| compound | symmetry | system | method | remark | result | experiment |
|---|---|---|---|---|---|---|
| 3R-tungsten(IV) sulfide | R3m | +2.4% (0001) biaxial strain | PET-MAD-S 1.6+D3(BJ) (machine-learned potential) | - | mean atomic volume 18.6 Å3/atom | unstrained WS2 (R3m): volume = 17.74 Å³/atom (diffraction) |
| Ga₄N₂AsSb | Pmm2 | - | DFT-r2SCAN | - | mean atomic volume 18.4 Å3/atom | - |
| Fe₅Al₃ | Im-3m | - | OFR2 | - | heat of formation -0.22 eV atom⁻¹ | - |
| Zr₂CoNi | P2₁/m | under an applied pressure of 4 GPa | DFT-PBEsol | - | minimum optical phonon frequency ω_min at the Γ point (imaginary modes negative) 95.25 cm-1 | - |
| HfVW2 | F-43m | - | PET-OMAD-S (machine-learned potential) | - | aggregate compressional wave velocity V_P 4.135 km/s; transverse wave speed c_T in a polycrystalline solid 1.793 km/s; Debye temperature Θ_D from the average sound velocity 239.1 K | - |
| VGeS₄ | I4₁md | - | DFT-r2SCAN | doubtful: the cell and its end members may not have kept one structure | energy of mixing ΔE_mix (reference states: VS₂ and GeS₂, both in space group P42/mnm) -12.24 meV per atom | - |
| rock-salt magnesium monosulfide | Fm-3m | - | DFT-PBEsol | - | energy relative to the P42/mnm phase -98.19 meV per atom | - |
| Ti₃RuCoCu | P4mm | - | DFT-PBEsol | - | density of electronic states g(E) within roughly 0.4 eV on either side of the Fermi level 0.924 states/eV per atom | - |
| Ga2Al3P4As | Imm2 | - | RS-DDH | - | calculated minimum direct band gap 2.260 eV | - |
| OsSi4As4 | P1 | - | vdW-DF2 | - | heat of formation -0.04 eV atom⁻¹ | - |
| TaRuFeZn | F-43m | - | DFT-PBEsol | - | mean atomic volume 13.5 Å3/atom | - |
| BaFeSO₆ | P312 | - | DFT-PBEsol | doubtful: the gap is so narrow that the bands may be inverted | electron band mass 5.14 m0 | - |
| CsBrF₂ | Pnnm | +1.5% (010) biaxial strain | DFT-r2SCAN | - | cell parameter a 5.960 Å; cell parameter along the b axis 7.612 Å; cell parameter along the c axis 4.992 Å; volumetric mass density 3.678 g cm⁻³; mean nearest-neighbour distance 2.251 Å; minimum distance from F to its nearest neighbors 1.974 Å | - |
| RbGaGeBr₅Cl | P1 | - | DFT-PBEsol | - | volumetric mass density 3.608 g cm⁻³; mean nearest-neighbour distance 2.596 Å; cell parameter a 6.822 Å; cell parameter along the b axis 6.844 Å; cell parameter along the c axis 7.486 Å; average distance from Br to its 2 nearest neighbors 2.659 Å | - |
| HfZrMn₄ | F-43m | -0.5% uniaxial deformation along [110] | TM | - | density of electronic states g(E) within roughly 0.2 eV on either side of the Fermi level 0.916 states/eV per atom; degree of spin polarisation around E_F 40.48 %; maximum spin magnetic moment on a single atom 0.996 μ_B | - |
| Sr₂BiSbO₆ | R-3 | - | SevenNet-0 (machine-learned potential) | - | mean atomic volume 15.3 Å3/atom | - |
| AgInGeTe₂S₂ | C2 | - | DFT-PBEsol | - | mean atomic volume 28.0 Å3/atom | - |
| CdSn₃Te₄ | P4/mmm | - | r²SCAN+SOC | - | heat of formation -0.28 eV atom⁻¹ | - |
| Li₂PbBr₄ | C2/m | - | PET-MAD-S 1.6 (machine-learned potential) | - | minimum optical phonon frequency ω_min at the Γ point (imaginary modes negative) 36.01 cm-1 | - |
| CuMn₂InS₄ | I-42m | fixed CuMn₂InSe₄ cell | DFT-HSE06 | - | mean nearest-neighbour distance 2.533 Å; average nearest-neighbor distance at the 4-coordinate S site 2.544 Å | - |
| titanium(IV) oxide | Fd-3m | - | r²SCAN+rVV10 | - | mean atomic volume 24.2 Å3/atom | TiO2 (P42/mnm): volume = 10.40 Å³/atom (diffraction) |
| MgYAuGa | F-43m | - | DFT-r2SCAN | - | cell parameter a 6.879 Å; volumetric mass density 7.753 g cm⁻³; mean nearest-neighbour distance 2.979 Å; minimum distance from Y to its nearest neighbors 2.979 Å; longest center-to-vertex distance in the Y coordination polyhedron 2.979 Å | - |
| RhAl₇ | P4/mmm | - | PET-OMat-S (machine-learned potential) | - | mean atomic volume 15.5 Å3/atom | - |
| In₂Ga₄AlN₇ | Imm2 | - | HISS | - | calculated band gap 2.62 eV | - |
| Zr₂Pt₂GaAl | P-6m2 | - | HISS | - | density of electronic states g(E) within roughly 0.2 eV on either side of the Fermi level 0.468 states/eV per atom | - |
| BeZn₂ | I4/mmm | - | DFT-HSE06 | without LO-TO splitting | highest-frequency Γ mode without LO–TO splitting 369 cm-1 | - |
| Sr₂CdI₆ | P-31m | under an applied pressure of 1.5 GPa | B1WC | - | calculated band gap 3.20 eV | - |
| Os₄Al₃Si | P4/mmm | - | HISS | - | calculated band gap 0.00 eV | - |
| InAlP2 | P-4m2 | - | DFT (LDA) | without LO-TO splitting | highest-frequency Γ mode without LO–TO splitting 431 cm-1 | - |
| MnIr | Cmmm | - | MACE-MPA-0 (machine-learned potential) | not the ground state | minimum optical phonon frequency ω_min at the Γ point (imaginary modes negative) 49.91 cm-1 | - |
| Hf2MoSi6 | C222 | - | SevenNet-0 (machine-learned potential) | without LO-TO splitting | highest-frequency Γ mode without LO–TO splitting 371 cm-1 | - |
| wolframite InTaO4 | P2/c | - | DFT-HSE06 | - | calculated band gap 5.34 eV | - |